LaAlB$_2$O$_6$ (space group R-3), Y$_\text{La}$, 1 out of 4
functional: HSE06
calculated largest energy gap near the Fermi level: 7.162 eV
calculated E$_{gap}$ (HOMO-LUMO): 7.162 eV

Zn3Mo2O9 (space group P21/m), S substituting for O (site 5 of 7), 1 in 36
functional: r²SCAN+D3(BJ)
calculated largest energy gap near the Fermi level: 2.887 eV
calculated E$_{gap}$ (HOMO-LUMO): 2.887 eV

tetragonal BeAg2I4 (space group I-42m), Br_I, dopant: Br, 25%
functional: DD-RSH-CAM
calculated largest energy gap near the Fermi level: 4.629 eV
calculated E$_{gap}$ (HOMO-LUMO): 4.629 eV

ε-InSe, substitutional vanadium on the selenium site (site 1 of 2), 1 out of 16
functional: HSE06
remark: doubtful: the moment doesn't fit the electron count, so bands are partly filled on this k-mesh
calculated largest energy gap near the Fermi level: 0.425 eV
calculated E$_{gap}$ (HOMO-LUMO): 0.000 eV
net μ$_{spin}$ per cell: 3.5 μB
largest atomic spin magnetic moment: 2.848 μB
experimental value: undoped InSe (P-6m2): band gap 1.31 eV (4 K, near-band-edge photoluminescence peak)

8H-ZnS, Bi$_\text{S}$ (site 1 of 4), 1 out of 32
functional: CAM-B3LYP
remark: doubtful
calculated largest energy gap near the Fermi level: 1.624 eV
net μ$_{spin}$ per cell: 0.000 μB
largest atomic spin magnetic moment: 0.000 μB
experimental value: undoped ZnS (8H, P63mc): band gap 3.83 eV

Ba$_2$SrCaTe$_4$ (space group P2/m), Sb$_\text{Te}$ (next to 3 Ba, 2 Ca and 1 Sr), 1 out of 16
functional: HSEsol
calculated largest energy gap near the Fermi level: 1.039 eV
calculated E$_{gap}$ (HOMO-LUMO): 0.664 eV
net μ$_{spin}$ per cell: 1 μB
largest atomic spin magnetic moment: 0.518 μB

Ge2Si (space group Cm)
functional: HSE06
calculated largest energy gap near the Fermi level: 0.806 eV
calculated E$_{gap}$ (HOMO-LUMO): 0.806 eV

β-PbO$_2$ (space group P4$_2$/mnm)
functional: PBE0-1/3
remark: doubtful
calculated largest energy gap near the Fermi level: 1.535 eV
calculated E$_{gap}$ (HOMO-LUMO): 1.535 eV
experimental value: optical gap 1.7 eV (β)